1. cubic MnGe [Pm-3m, No. 221]: r2SCAN meta-GGA calculated band gap 0.00 eV; vs lab value: MnGe (P213): band gap = 0 eV (a metal, no gap)
2. tetragonal CuCdHgGaS4 [I-4, No. 82]: GW (G₀W₀@HSE06) calculated direct band gap 1.449 eV
3. L10 TiIr: SevenNet-l3i5 (machine-learned potential) E_f -0.87 eV atom⁻¹
4. Nb4RuAlC2 [P-6m2]: PET-OMat-S (machine-learned potential) (remark: without LO-TO splitting) highest-frequency Γ mode without LO–TO splitting 628 cm⁻¹
5. triclinic C16Co2F24Se8 [P-1, No. 2]: r2SCAN meta-GGA calculated band gap 0.53 eV
6. monoclinic Sr6LiMgIn4 [C2/m, No. 12]: DFT-LDA mean density of states in a window of roughly ±0.4 eV centred on E_F 0.717 states/eV per atom
7. trigonal ordered Al0.5Ga0.5Sb0.75As0.25 [P3m1, No. 156]: PET-OMat-S (machine-learned potential) atomic volume 28.4 Å^3/atom
8. monoclinic Co2Pt2Cu3 [C2/m, No. 12]: MACE-MPA-0 (machine-learned potential) VRH shear modulus G 66.33 GPa, Hill Young's modulus E_H 176.7 GPa, VRH Poisson's ratio 0.332, isotropic aggregate V_P 4.553 km s⁻¹, polycrystalline shear wave velocity 2.283 km s⁻¹, Debye temperature derived from elastic moduli 324.0 K
9. monoclinic KTi2PbO6 [C2/c, No. 15]: MACE-MPA-0 (machine-learned potential) VRH shear modulus G 20.87 GPa, Hill Young's modulus E_H 56.06 GPa, VRH Poisson's ratio 0.343, isotropic aggregate V_P 4.445 km s⁻¹, polycrystalline shear wave velocity 2.174 km s⁻¹, Debye temperature derived from elastic moduli 285.7 K
10. tetragonal AlGa2 [I4/mmm, No. 139], constrained to the InGa2 lattice: HSE06 hybrid DFT mean density of states in a window of roughly ±0.2 eV centred on E_F 0.350 states/eV per atom
11. cubic Pb3GeO5 [P-43m, No. 215]: rSCAN hole effective mass (harmonic mean over directions) 0.711 m_0
12. orthorhombic TaTi3SiC2 [Cmcm, No. 63]: DFT (PBEsol) lowest optical phonon frequency at Γ (imaginary shown as negative) 106.5 cm⁻¹